- BrClPd (P2/c), superlattice period 2 + 2: DFT (LDA) formation energy -0.6 eV/atom
- CMo2NTi2 (Imm2): AM05 (remark: doubtful: it includes the strain energy of another functional's geometry) formation energy -0.7 eV/atom
- BiS4SbSn, atomically thin sheet: DFT (r2SCAN) (remark: doubtful: it includes the strain energy of another functional's geometry) formation energy -0.3 eV/atom
- C6GeHfSi4 (P3m1), superlattice period 2 + 2: DFT (PBEsol) formation energy 0.0 eV/atom
- HfN3NbTi (P3m1): PET-OMAD-S (machine-learned potential) formation energy -1.7 eV/atom
- CNNbTa (P-6m2), superlattice period 4 + 4: DFT (PBEsol) formation energy -0.8 eV/atom
- PtSeTe (P3m1): DFT (PBE) (remark: doubtful: it includes the strain energy of another functional's geometry) formation energy -0.3 eV/atom
- C2Cs2Pt (P-3m1): PET-MAD-S 1.6 (machine-learned potential) formation energy -0.2 eV/atom
- cubic CdCl3Cs: DFT (r2SCAN) formation energy -1.8 eV/atom; vs measured: CdCl3Cs (6-layer polytype, P63/mmc): formation enthalpy -873 kJ/mol (powder, 298.1 K, solution calorimetry)
- In2SSe, atomically thin sheet: PBE+D3(BJ) formation energy -0.5 eV/atom
- Cr4CN3 (Cmmm): revTPSS (remark: not the ground state; doubtful: it includes the strain energy of another functional's geometry) formation energy -0.3 eV/atom
- AuPd2 (P-3m1): PET-OMat-S (machine-learned potential) formation energy 0.0 eV/atom